{"compound": "orthorhombic PtPdGe2", "space_group": "Pmc21", "method": "rSCAN", "mean density of states in a window of roughly ±0.2 eV centred on E_F [states/eV per atom]": 0.264}
{"compound": "orthorhombic TaV2NbSi4", "space_group": "Pmmm", "system": "P = 12 GPa", "method": "GGA-PBE", "mean density of states in a window of roughly ±0.2 eV centred on E_F [states/eV per atom]": 0.613}
{"compound": "cubic Laves phase NaAu2", "system": "P = 10 GPa", "method": "SCAN", "remark": "doubtful", "mean density of states in a window of roughly ±0.2 eV centred on E_F [states/eV per atom]": 0.200}
{"compound": "trigonal NaAgB2C2", "space_group": "P-3m1", "method": "GGA-PBEsol", "mean density of states in a window of roughly ±0.2 eV centred on E_F [states/eV per atom]": 0.107}
{"compound": "orthorhombic TaNbN2", "space_group": "Imm2", "system": "ε_biax = -3% in the (100) plane, all other strains zero", "method": "GGA-PBE", "mean density of states in a window of roughly ±0.2 eV centred on E_F [states/eV per atom]": 0.078}
{"compound": "tetragonal CoCuAl4", "space_group": "I422", "method": "DFT-LDA", "remark": "doubtful", "mean density of states in a window of roughly ±0.2 eV centred on E_F [states/eV per atom]": 0.419}
{"compound": "tetragonal TiTaC2", "space_group": "P4/mmm", "system": "under uniaxial strain of +1% in the [100] direction", "method": "r²SCAN", "mean density of states in a window of roughly ±0.2 eV centred on E_F [states/eV per atom]": 0.284, "mean carrier speed at the Fermi energy [10⁵ m/s]": 7.238, "energy relative to the unstrained structure [meV per atom]": 1.790, "σ (uniaxial, tension positive) [GPa]": 5.210}
{"compound": "BiFeO3", "space_group": "Pm-3m", "method": "GGA-PBEsol", "mean density of states in a window of roughly ±0.2 eV centred on E_F [states/eV per atom]": 0.532, "spin polarization near the Fermi level [%]": -63.18, "largest atomic spin magnetic moment [μB]": 2.409, "total energy with respect to the R3c structure [meV per atom]": 79.68, "expt.": "BiFeO3 (R3c): ordered moment = 3.9 μB (for Fe, give or take 0.2, including the spin that spreads onto neighbouring oxygen, at 5 K, by inelastic neutron scattering, on a single crystal)"}
{"compound": "Ti2Pt2S4Te3Se", "system": "two-dimensional crystal, lattice fixed to that of Sn2Pt2S4Te3Se", "method": "GGA-PBE", "remark": "doubtful", "mean density of states in a window of roughly ±0.2 eV centred on E_F [states/eV per atom]": 0.271}
{"compound": "monoclinic Pb3Ge5", "space_group": "Cm", "method": "GGA-PBEsol", "mean density of states in a window of roughly ±0.2 eV centred on E_F [states/eV per atom]": 0.386}
{"compound": "rhombohedral NiAl6", "space_group": "R-3m", "system": "(0001)-plane biaxial strain: -1.2%", "method": "GGA-PBEsol", "mean density of states in a window of roughly ±0.2 eV centred on E_F [states/eV per atom]": 0.387, "energy relative to the unstrained structure [meV per atom]": 2.617, "average in-plane stress (tensile positive) [GPa]": -2.458}
{"compound": "hexagonal TiRuP", "space_group": "P-62m", "system": "lattice fixed to that of ScRuP", "method": "GGA-PBE", "mean density of states in a window of roughly ±0.2 eV centred on E_F [states/eV per atom]": 0.945}